First-principles data

| Crystal | Space group | measured | Method | V/N [Å3/atom] |
|---|---|---|---|---|
| CrV2Si | Ama2, no. 40 | - | r2SCAN | 12 |
| SrNaSb | Pnma, no. 62 | - | r2SCAN+rVV10 | 32 |
| SnGa2BaSe6 | P1, no. 1 | - | PBEsol | 27 |
| VCs2F6 | P63mc, no. 186 | - | r2SCAN+rVV10 | 18 |
| orthorhombic MnLiO2 | - | volume 9.23 Å³/atom (diffraction) | PBE | 9 |
| Ga2CuHf2Y | Cmcm, no. 63 | - | r2SCAN | 20 |
| W2FeN5 | C2221, no. 20 | - | r2SCAN | 16 |
| CsZnAlSe3 | P2221 | - | r2SCAN | 27 |
| BaLiBr3 | Cmcm, no. 63 | - | r2SCAN | 29 |
| CuSi4P3 | Amm2, no. 38 | - | r2SCAN | 18 |
| Ti6K2O12S | C2/m, no. 12 | - | r2SCAN+rVV10 | 14 |
| IrMnK2O6 | Fm-3m, no. 225 | - | PBE | 12 |